Simulation summary

r2SCAN gives manganese monotelluride (space group No. 194) ((0001) biaxial strain, ε = +2.4%) a calculated bandgap of 0.00 eV. In experiments on unstrained MnTe (NiAs type, P63/mmc), the optical gap is 1.3 eV (bulk, p-d transition). GW (G0W0 from PBE) predicts that AgBaF3 (space group Pm-3m) has a calculated bandgap of 2.19 eV. HSE06 gives TaCl5 (space group P21/c) a calculated bandgap of 3.91 eV. PBE predicts that rock-salt LaP (space group Fm-3m) (on the lattice of LaSe) has a calculated bandgap of 0.00 eV. HSE06+D3(BJ) gives GeSiN2O (space group No. 9) (Cc ordering, 71% unlike pairs) a calculated bandgap of 5.49 eV. r2SCAN predicts that PdAu3Sn (space group P3m1) (-1.5% biaxial strain in the (0001) plane) has a calculated bandgap of 0.00 eV. PBEsol gives a sheet of Sn4N4Cl3Br (on the lattice of Ti4N4Cl3Br) a calculated bandgap of 1.51 eV. PBE gives Sc2PCl3 (space group P4/mmm) a calculated bandgap of 0.00 eV. PBEsol gives MoNbS3Se (space group No. 6) a calculated bandgap of 0.00 eV. r2SCAN predicts that Au3Cu3Sn5Bi (space group No. 156) has a calculated bandgap of 0.00 eV. HSE06@PBE gives dimagnesium silicate (space group No. 164) (initial space group P-3m1) a calculated bandgap of 6.71 eV. Experiment gives Mg2SiO4 (forsterite, Pnma) a band gap of 8.8 eV. LDA gives Ga4I7 (space group No. 166) a calculated bandgap of 0.68 eV. LDA predicts that LiHg2 (space group No. 191) has a calculated bandgap of 0.00 eV. PBE gives ZrAgZnC2 (space group No. 119) ((001) biaxial strain, ε = -1.6%) a calculated bandgap of 0.00 eV. r2SCAN predicts that LiMg6MnO8 (space group No. 123) ((100) biaxial strain, ε = +2%) has a calculated bandgap of 0.00 eV. LDA predicts that Sc2InGaO6 (space group R3) (+3% uniaxial strain along [1-100], other dimensions held) has a calculated bandgap of 2.96 eV. WC predicts that GeSc2Se2Te2 (space group No. 119) ((001) biaxial strain, ε = -3.6%) has a calculated bandgap of 0.00 eV. WC gives CsK3Hg4Sb4 (space group No. 10) (ε_[100] = +3%, uniaxial) a calculated bandgap of 0.00 eV. HSE06@PBE gives Mg2AsBr (space group No. 160) a calculated bandgap of 0.84 eV. HSEsol gives Ge2SbInTe5 (space group No. 156) a calculated bandgap of 0.36 eV. LDA (VWN) gives mitrofanovite Pt3Te4 (space group No. 166) a calculated bandgap of 0.00 eV. When Pt3Te4 (R-3m) is measured, the band gap is 0 eV (trigonal layered mitrofanovite, metallic, no gap). PBE predicts that Ga2AlSb3 (space group No. 156) has a calculated bandgap of 0.28 eV. GW (G0W0 from PBEsol) predicts that Al3BN4 (space group No. 215) ((001) biaxial strain, ε = +1.2%) has a calculated bandgap of 4.53 eV. HSE06@PBE gives rhombohedral Pb3P2O8 ((11-20) biaxial strain, ε = +2%) a calculated bandgap of 4.52 eV. PBE0 gives ScHF2 (space group No. 123) a calculated bandgap of 5.53 eV. HSE03 gives CuPF4 (space group No. 166) a calculated bandgap of 1.42 eV. PBEsol predicts that VMnFe4 (space group No. 187) ((0001) biaxial strain, ε = +3%) (remark: doubtful) has a calculated bandgap of 0.00 eV. SCAN predicts that ordered In0.2Al0.8Sb (space group No. 8) has a calculated bandgap of 1.24 eV. PBEsol predicts that lead dibromide (space group No. 136) has a calculated bandgap of 2.34 eV. When PbBr2 (Pnma) is measured, the band gap is 4.1 eV (8 K, two-photon excitation spectroscopy). PBE predicts that BaLaSn2O6 (space group No. 155) has a calculated bandgap of 0.00 eV. mBJ gives Hg2Zn3S4Se (space group No. 44) a calculated bandgap of 1.72 eV. r2SCAN gives a sheet of Mo2Se3Te a calculated bandgap of 1.41 eV.